{"formula": "monoclinic FeS₂O₆F₂", "sg": "C2, monoclinic", "xc": "B3LYP", "maximum local moment m_max [μ_B]": 3.51, "saturation magnetization [T]": 0.00, "E(lowest non-FM order) − E(FM) [meV per magnetic atom]": -2}
{"formula": "tetragonal Pt₄CsSb₂", "sg": "I4/mmm, tetragonal", "xc": "r²SCAN+rVV10", "ρ [g/cc]": 9.79, "crystal binding energy relative to isolated atoms [eV/atom]": 4.50, "D(E_F) [per eV per atom]": 0.513}
{"formula": "tetragonal PbPdCs", "sg": "P4/nmm, tetragonal", "xc": "r2SCAN", "formation energy [eV/atom]": -0.31}
{"formula": "rhombohedral SnInSe₂", "sg": "R3m, rhombohedral", "xc": "vdW-DF-cx", "volume per atom [Å3/atom]": 28.9}
{"formula": "MgAl2O3(OH)2", "sg": "C2/m", "xc": "r²SCAN+D3", "formation energy [eV/atom]": -2.56}
{"formula": "orthorhombic Cr₂O₃ (chromia)", "sg": "Fddd, orthorhombic", "measured": "Cr2O3 (corundum, R-3c): smallest direct gap 3.2 eV (film, 300 K, UV-Vis-IR absorption)", "xc": "r²SCAN+U", "computed direct band gap [eV]": 2.73}
{"formula": "AuTeBr", "sg": "P21/c", "xc": "r²SCAN+D4", "net spin moment [μ_B/atom]": 0.00}
{"formula": "hexagonal Mn₂Hf₃Si₃", "sg": "P6₃/mcm, hexagonal", "xc": "r2SCAN", "net spin moment [μ_B/atom]": 0.00}
{"formula": "cubic AlF₃ (aluminum fluoride)", "sg": "Im-3, cubic", "xc": "r2SCAN", "rigidity modulus [GPa]": 70.5, "elastic modulus (E) [GPa]": 147}
{"formula": "cubic K₃SbS₄ (potassium thioantimonate)", "sg": "I-43m, cubic", "xc": "r2SCAN", "formation energy [eV/atom]": -1.07}
{"formula": "monoclinic Fe₄AgBaO₈", "sg": "C2/m, monoclinic", "xc": "r²SCAN+U", "maximum local moment m_max [μ_B]": 3.65, "saturation magnetization [T]": 0.06, "E(lowest non-FM order) − E(FM) [meV per magnetic atom]": -250}
{"formula": "Rh2ZrAl", "sg": "Fm-3m", "xc": "r2SCAN", "formation energy [eV/atom]": -1.03}
{"formula": "KAg2BS3", "sg": "C2/c", "xc": "r²SCAN+rVV10", "computed direct band gap [eV]": 2.05}
{"formula": "tetragonal Cu₂LiF₆", "sg": "P4₂/mnm, tetragonal", "xc": "r2SCAN", "spin polarisation of the current along its most favourable direction [%]": 0.0, "maximum altermagnetic spin splitting [eV]": 0.00, "mean altermagnetic band splitting [eV]": 0.000, "stabilization energy of the best altermagnetic state over the best non-altermagnetic state [meV per magnetic atom]": -43.3}
{"formula": "hexagonal Rh₆HfB₃", "sg": "P6₃mc, hexagonal", "xc": "r2SCAN", "ρ [g/cc]": 11.25, "energy above the convex hull of competing phases [meV atom⁻¹]": 95, "crystal binding energy relative to isolated atoms [eV/atom]": 6.30, "D(E_F) [per eV per atom]": 0.76}
{"formula": "CrFeAs", "sg": "P-62m", "measured": "ordered moment 1.38 μB (single crystal, for Cr, 2.5 K, single-crystal neutron diffraction)", "xc": "PBE", "maximum local moment m_max [μ_B]": 2.46, "saturation magnetization [T]": 0.00, "unsigned degree of spin polarisation at E_F [%]": 0.0, "E(lowest non-FM order) − E(FM) [meV per magnetic atom]": -56}